{"formula": "Ga2AlBP4", "sg": "Amm2", "case": "-3% uniaxial strain along [010]", "xc": "DFT-PBEsol", "volume [Å³ per atom]": 18}
{"formula": "tetragonal TaCs2SI5", "sg": "I4mm", "xc": "hybrid DFT (HSE06)", "volume [Å³ per atom]": 44}
{"formula": "monoclinic barium lutetium tungsten oxide (Ba2LuWO6)", "sg": "C2/m", "xc": "DFT (r2SCAN)", "volume [Å³ per atom]": 14}
{"formula": "Ga2Al2BSb5", "sg": "R3m", "xc": "DFT (r2SCAN)", "volume [Å³ per atom]": 27}
{"formula": "hexagonal zirconium telluride (ZrTe)", "sg": "P-6m2", "experiment": "volume 23.63 Å³/atom (diffraction)", "xc": "DFT (LDA)", "volume [Å³ per atom]": 23}
{"formula": "monoclinic CaGe4O9", "sg": "C2", "case": "(010)-plane biaxial strain: +1%", "xc": "rigid-ion Morse (force field)", "volume [Å³ per atom]": 13}
{"formula": "monoclinic strontium thallium tantalum oxide (Sr2TlTaO6)", "sg": "C2/m", "xc": "MACE-MPA-0 (machine-learned potential)", "volume [Å³ per atom]": 15}
{"formula": "hexagonal aluminum boride (AlB2)", "sg": "P6/mmm", "xc": "SOGGA", "volume [Å³ per atom]": 8}
{"formula": "Y3LuZn2In2", "sg": "I4mm", "xc": "DFT (r2SCAN)", "volume [Å³ per atom]": 24}
{"formula": "trigonal IrRuCu2Al4 intermetallic", "sg": "P3m1", "xc": "r2SCAN+SOC", "volume [Å³ per atom]": 14}
{"formula": "4H-ZnS", "sg": "P63mc", "case": "-0.5% uniaxial strain along [0001]", "experiment": "unstrained ZnS (4-layer polytype, P63mc): volume 19.81 Å³/atom (diffraction)", "xc": "hybrid DFT (HSE06)", "volume [Å³ per atom]": 20}
{"formula": "GaAl3As3Sb", "sg": "P3m1", "case": "+2.4% biaxial strain in the (0001) plane", "xc": "MS2", "volume [Å³ per atom]": 25}
{"formula": "bixbyite Al2O3", "sg": "Ia-3", "experiment": "Al2O3 (R-3c): volume 8.49 Å³/atom (diffraction)", "xc": "LC-ωPBE+SOC", "volume [Å³ per atom]": 9}
{"formula": "tetragonal Mg2ScPd3 intermetallic", "sg": "P4/mmm", "case": "+3% axial strain in the [110] direction", "xc": "hybrid DFT (HSE06)", "volume [Å³ per atom]": 17}
{"formula": "orthorhombic strontium platinum silver germanide (SrPtAgGe2)", "sg": "F222", "xc": "DFT (r2SCAN)", "volume [Å³ per atom]": 21}
{"formula": "hexagonal Mg3Pt2PdGa3 intermetallic", "sg": "P-62m", "xc": "hybrid DFT (HSE06)", "volume [Å³ per atom]": 17}
{"formula": "trigonal Hf2N2S", "sg": "P-3m1", "xc": "DFT (r2SCAN)", "volume [Å³ per atom]": 14}
{"formula": "orthorhombic Sn3GeO8", "sg": "Immm", "xc": "DFT-PBEsol", "volume [Å³ per atom]": 11}
{"formula": "SrCuIrGe2", "sg": "I-4m2", "xc": "DFT (r2SCAN)", "volume [Å³ per atom]": 19}
{"formula": "WO3", "sg": "Pbcn", "case": "at 12 GPa", "experiment": "WO3 (P21/c) at ambient pressure: volume 13.22 Å³/atom (diffraction)", "xc": "DFT (r2SCAN)", "volume [Å³ per atom]": 12}
{"formula": "trigonal Ba2SrCd2 intermetallic", "sg": "P-3m1", "xc": "AM05", "volume [Å³ per atom]": 41}
{"formula": "hexagonal niobium sulfide (NbS)", "sg": "P-6m2", "case": "(10-10)-plane biaxial strain: -1%", "experiment": "unstrained NbS (P-6m2): volume 15.55 Å³/atom (diffraction)", "xc": "DFT-PBEsol", "volume [Å³ per atom]": 15}
{"formula": "Al2Se3", "sg": "I41md", "experiment": "Al2Se3 (Cc): volume 24.63 Å³/atom (diffraction)", "xc": "HISS", "volume [Å³ per atom]": 28}
{"formula": "trigonal Ga5InP3Sb3", "sg": "P3m1", "xc": "PET-MAD-S 1.6 (machine-learned potential)", "volume [Å³ per atom]": 25}